Formula & Symmetry & Case & expt. & Theory & Remark & Result \\
\hline
Zr3NbS8 & R-3m, No. 166 & neutral vacancy on the sulfur sublattice (next to 1 Nb and 2 Zr), 24-atom supercell & - & HSE06 hybrid DFT & doubtful: the cell, or its vacuum, may be too small for this result & DOS within ~0.4 eV of E_F 0.309 states/eV per atom \\
NbSe2 & P63/mmc, No. 194 & antimony substitutional on niobium (site 1 of 2), site fraction 1/12 & - & HSE06+D3(BJ) & - & DOS within ~0.4 eV of E_F 0.466 states/eV per atom \\
defect chalcopyrite ZnGa2Se4 & I-4 & Bi substituting for Zn, 1 in 5 & - & r2SCAN meta-GGA & - & substitutional energy 3.03 eV \\
LaOsGe3 & I4mm, No. 107 & (100) surface plane, 13.2 Å thick layer & - & r2SCAN meta-GGA & - & mean nearest-neighbor separation 2.569 Å; slab thickness between the outermost nuclei 11.46 Å; minimum nearest-neighbour distance 2.367 Å \\
CaCuO2 & Cmcm, No. 63 & (001) surface plane, 3.8 Å thick layer & - & HSE12s & - & calculated minimum vertical band gap 1.481 eV \\
NbCoAl5 & P4/mmm, No. 123 & - & - & r2SCAN meta-GGA & - & cell volume per atom 15.1 Å³/atom \\
BaPb3 & R-3m, No. 166 & - & a = 7.287, c = 25.77 Å (hR9), density = 9.62 g/cm³ (Mg3In type, single crystal, X-ray density, single-crystal X-ray diffraction) & r2SCAN meta-GGA & - & unit cell dimension a 7.391 Å; c lattice constant 26.11 Å; density 9.183 g/cm3; mean nearest-neighbor separation 3.380 Å; minimum nearest-neighbour distance 3.164 Å \\
ScCoPdZn & F-43m, No. 216 & neutral scandium antisite on the zinc site, 32-atom supercell & - & SOGGA11 & - & DOS within ~0.4 eV of E_F 0.558 states/eV per atom \\
LiAg2BiCl6 & R3, No. 146 & neutral bismuth antisite on the silver site (site 2 of 2), pure-element reservoirs, 30-atom supercell & - & r2SCAN meta-GGA & - & formation enthalpy 0.89 eV \\
Sc10Ge4N3 & I4/mmm, No. 139 & neutral vacancy on the nitrogen sublattice (site 1 of 2), 34-atom supercell & - & HSE06 hybrid DFT & - & DOS within ~0.4 eV of E_F 0.579 states/eV per atom \\
Au3Ge2 & P-1, No. 2 & (100) surface plane, 9.8 Å thick layer & - & DFT-LDA & - & DOS within ~0.2 eV of E_F 0.381 states/eV per atom \\
InGa4Sb5 & I-4, No. 82 & (100) surface plane, 19.6 Å thick layer & - & DFT (PBEsol) & - & surface energy σ 0.66 J/m^2 \\
Hf2Zr2S3Se5 & P1, No. 1 & - & - & r2SCAN+D3(BJ) & - & unit cell dimension a 3.724 Å; b lattice parameter 6.447 Å; c lattice constant 12.71 Å \\
YbBi2O4I & P4/mmm & neutral Yb vacancy, 32-atom cell & - & HSE06 hybrid DFT & - & DOS within ~0.4 eV of E_F 0.450 states/eV per atom \\
Fe2Co4CGe2 & I4/mmm & (101) surface, 8.3 Å film & - & DFT (PBEsol) & - & DOS within ~0.2 eV of E_F 1.094 states/eV per atom; degree of spin polarisation around E_F -29.97 %; maximum local spin moment 2.147 μB \\
Y3InO6 & R-3, No. 148 & - & - & r2SCAN meta-GGA & - & unit cell dimension a 9.520 Å; c lattice constant 11.06 Å \\
Ag2CuAl9 & P-3, No. 147 & neutral silver self-interstitial, pure-element reservoirs, 36-atom supercell & - & r2SCAN meta-GGA & - & formation enthalpy 0.94 eV \\
MgZrIrCo & F-43m & Ni substituting for Co, 1 in 8 & - & r2SCAN meta-GGA & - & unit cell dimension a 6.320 Å; average distance from the impurity site to the 8 nearest atoms 2.745 Å; per-atom volume change ΔV/V_0 1.983 % \\
Ga5P3As2 & C2 & (100) surface, 13.1 Å film & - & r2SCAN meta-GGA & - & mean nearest-neighbor separation 2.405 Å; slab thickness between the outermost nuclei 12.17 Å; minimum nearest-neighbour distance 2.340 Å \\
TaTiFe & Imma, No. 74 & - & - & DFT (PBEsol) & - & cell volume per atom 14.4 Å³/atom \\
Cs2LiCrI6 & P-3m1, No. 164 & neutral oxygen at an interstitial site, 30-atom supercell & - & HSE06 hybrid DFT & - & calculated maximum bandgap in the neighbourhood of the Fermi energy 1.869 eV; calculated energy separation between the highest filled and lowest empty states 1.869 eV; net magnetic moment of the simulation cell (spin only) 11 μB; maximum local spin moment 3.330 μB \\
InGa3P2As2 & P3m1, No. 156 & neutral vacancy on the phosphorus sublattice (next to 1 Ga and 3 In), 32-atom supercell & - & HSE06 hybrid DFT & doubtful & net magnetic moment of the simulation cell (spin only) 0.500 μB; maximum local spin moment 0.065 μB \\
Ga2NP & - & (110) film, about 9 Å thick (on the ordered crystal's own axes), with Sb for the outermost P & - & r2SCAN meta-GGA & - & VBM depth below vacuum 5.43 eV \\
rock-salt CdO & - & (001) surface plane, 21.2 Å thick layer & bulk CdO (Fm-3m): band gap = 0.8 eV & DFT-LDA & - & calculated VBM–CBM gap 0.00 eV \\
TlSbTeO6 & P312, No. 149 & - & - & r2SCAN+SOC & - & calculated minimum vertical band gap 2.495 eV \\
TiPt5P & P4/mmm, No. 123 & - & - & r2SCAN meta-GGA & - & cell volume per atom 15.2 Å³/atom \\
Pb2CdSnTe4 & R3m, No. 160 & (11-20) surface plane, 8.9 Å thick layer & - & r2SCAN meta-GGA & - & surface energy σ 0.19 J/m^2 \\
GeSi3C3Sn & Amm2 & (010) surface, 10.3 Å film & - & r2SCAN meta-GGA & - & WF 4.92 eV \\
GeBiGaTe4 & C2/m, No. 12 & 2D form, 2-layer & - & rVV10 & - & electron affinity (EA) 4.82 eV \\
K2BF6 & Cm & (010) surface, 5.2 Å film & - & PET-MAD-S 1.6 (machine-learned potential) & - & surface energy σ 0.14 J/m^2 \\
Sc6MoAs2 & P-62m, No. 189 & - & - & OFR2 & doubtful: it includes the strain energy of another functional's geometry & enthalpy of formation -0.70 eV/atom \\
CaYAuSeTe2 & Cmcm, No. 63 & mercury substitutional on gold, site fraction 1/6 & - & r2SCAN meta-GGA & - & substitutional energy 1.09 eV \\